crystal, space group, case, method, remark, result, lab value
FeCu₁₂In₃, #123, +1.5% axial strain in the [100] direction, r²SCAN, -, net magnetic moment μ 0.18 μ_B/atom, -
TiTa2MoO6, R3, -, MACE-MPA-0 (machine-learned potential), doubtful: it relaxed to a cell whose proportions differ from the given one's by over 8%; without LO-TO splitting, highest Γ-point phonon frequency 604 cm^-1, -
HfAlNbN₃, #164, "P3̄m1 chemical order, 0% hetero-pairs", TASK, -, D(E) averaged from about 0.4 eV below to about 0.4 eV above EF 0.244 states/eV per atom, -
Bi₂GaS₄I, #12, -, PET-MAD-S 1.6 (machine-learned potential), -, volume per atom 26.6 Å³/atom, -
Hf3TiCu2, Amm2, -, rVV10, -, calculated band gap Eg 0.00 eV, -
chromium disilicide (CrSi₂), #123, -, GGA-PBEsol, not the ground state, elastic Debye temperature θD 606.0 K, "CrSi2 (P6222): Debye temperature 793 K (single crystal, from elastic constants, from the single-crystal elastic constants of Nakamura)"
Fe₄Co₃Ni, #139, -, r²SCAN, -, net magnetic moment μ 2.25 μ_B/atom, -
MoRuCo2, I4/mmm, -, RPA@r2SCAN, doubtful: it includes the strain energy of another functional's geometry, heat of formation 0.12 eV/atom, -
Ru₆Cu₂IrCo₆, #8, +1.6% axial strain in the [001] direction, HISS, not the ground state, calculated band gap Eg 0.00 eV, -
Sr₆TeS₄Se, #12, at 1.5 GPa, HSE06, -, volume per atom 28.8 Å³/atom, -
In₃GaAs₂Sb₂, #38, -, N12, -, volume per atom 29.9 Å³/atom, -
CdRhCo₂C, #123, -, GGA-PBEsol, -, heat of formation 0.04 eV/atom, -
CuAg, #51, -, HSE06, -, calculated band gap Eg 0.00 eV, -
Mg₂AlBiO₆, #146, -0.8% (0001) biaxial strain, HSE06, -, strain perpendicular to the (0001) plane 0.558 %, -
SnVS2Se2, P-3m1, -, rVV10, doubtful, "magnetocrystalline anisotropy energy (MAE, easy axis positive) -0.063 meV/atom", -
Pt7Al, Fm-3m, +1% uniaxial strain along [111], r²SCAN, -, elastic strain energy 0.974 meV/atom; axial stress under uniaxial loading (tensile positive) 2.125 GPa, -